Computed values

cesium zirconate (Cs2ZrO3) (Cmcm) | r2SCAN0 | cell volume per atom: 21.5 A^3/atom
La2Pt2Sb (P4/mbm) | r2SCAN meta-GGA | formation energy from the elements: -1.25 eV per atom
Mn3W2Br12 (P2/m) | r2SCAN+U+rVV10 | formation energy from the elements: -0.90 eV per atom
ordered AgTe0.5S1.5 (Cc) | r2SCAN meta-GGA | high-frequency dielectric constant ε_∞ (r2SCAN): 8.12
Cs2AgCrI6 (Fm-3m) | r2SCAN+rVV10 | formation energy from the elements: -1.03 eV per atom
KCuMnF6 (P2/m) | r2SCAN meta-GGA (remark: the magnetic order is undecided) | maximum on-site magnetic moment: 3.26 Bohr magnetons | saturation magnetisation μ_0M_s: 0.37 T | lowest energy among non-FM spin configurations, referenced to FM: -104 meV per magnetic atom
BaAgSF (P4/nmm) | derived from G0W0 from HSE06 | G₀W₀ quasiparticle gap opening relative to HSE06: 0.55 eV
bismuth(III) oxide (Bi2O3) (Pnma) | r2SCAN+rVV10 | formation energy from the elements: -1.27 eV per atom; vs measured: Bi2O3 (P21/c): formation enthalpy = -573.9 kJ/mol
ScTiRh2 (Fm-3m), (110) surface | r2SCAN meta-GGA | γ_surf: 1.54 J/m²
βII-lithium iron silicate | r2SCAN+U | maximum spin polarization of the current over all directions: 0.0 % | largest altermagnetic splitting between spin-up and spin-down bands: 0.00 eV | average altermagnetic spin splitting: 0.000 eV | energy of the lowest non-altermagnetic order relative to the lowest altermagnetic order: -3.6 meV per magnetic atom
K2BaPo2 (P-3m1) | r2SCAN meta-GGA | cell volume per atom: 46.8 A^3/atom
GeSi2O6 (I-42d) | DFT (PBE) | density ρ: 2.64 g/cm^3 | E_hull (compound itself excluded from the hull): 14 meV per atom | atomization energy per atom: 5.88 eV per atom
chromium(III) fluoride (CrF3) (Im-3) | r2SCAN+U | bulk modulus B_0: 50 GPa; vs measured: CrF3 (R-3c): bulk modulus = 29.2 GPa (high-pressure neutron powder diffraction)
Hf5Mn3Ir2 (R-3m), element: H | r2SCAN meta-GGA | average binding energy of interstitial H: 0.48 eV per atom | volume increase of the H-filled structure relative to the unfilled host: 1.6 % | number of H atoms inserted per formula unit: 1 | decomposition energy after filling with hydrogen (negative if stable): 71 meV per atom | magnitude of the volume change per added H atom: 2.5 Å³
rock-salt PrN (Fm-3m) | r2SCAN meta-GGA | density ρ: 7.25 g/cm^3 | E_hull (compound itself excluded from the hull): -238 meV per atom; vs measured: density = 7.46 g/cm³ (rock salt)
o-diphosphorus pentoxide (Fdd2) | DFT (PBE) | formation energy from the elements: -1.93 eV per atom; vs measured: formation enthalpy = -3096 kJ/mol for P4O10 (orthorhombic, 298 K)